[optB88-vdW] NbP (I41md): bulk elastic modulus = 183 GPa [experiment: bulk modulus = 207 GPa (synchrotron XRD in a diamond anvil cell)]
[PET-OMat-S (machine-learned potential)] ordered Hf₀.₅Zr₀.₅O₂ (I4̄m2): bulk elastic modulus = 179 GPa
[DFT (PBEsol)] Al3PAs2 (P3m1): bulk elastic modulus = 77 GPa
[DFT (PBE)] AgScF4 (R-3m): bulk elastic modulus = 83 GPa
[PET-OMat-S (machine-learned potential)] Co2PtNi9 (P4/mmm): bulk elastic modulus = 198 GPa
[DFT (PBEsol)] In3GaSe4 (Cmmm): bulk elastic modulus = 53 GPa
[PET-OMAD-S (machine-learned potential)] CuS₂Sb (R3̄m): bulk elastic modulus = 86 GPa [experiment: CuS2Sb (Pnma): bulk modulus = 49 GPa (single crystal, synchrotron single-crystal XRD in neon)]
[SevenNet-0 (machine-learned potential)] Co₆MnPt (P4/mmm): bulk elastic modulus = 166 GPa
[MACE-MPA-0 (machine-learned potential)] SbP4TaO10 (Pc): bulk elastic modulus = 44 GPa
[DFT (PBE)] GaIn₂P₃ (Cm): bulk elastic modulus = 64 GPa
[PET-MAD-S 1.6 (machine-learned potential)] Cd₄IrSr (Pmma): bulk elastic modulus = 51 GPa
[MACE-MPA-0 (machine-learned potential)] AsNb₂Si (P6₃/mmc): bulk elastic modulus = 152 GPa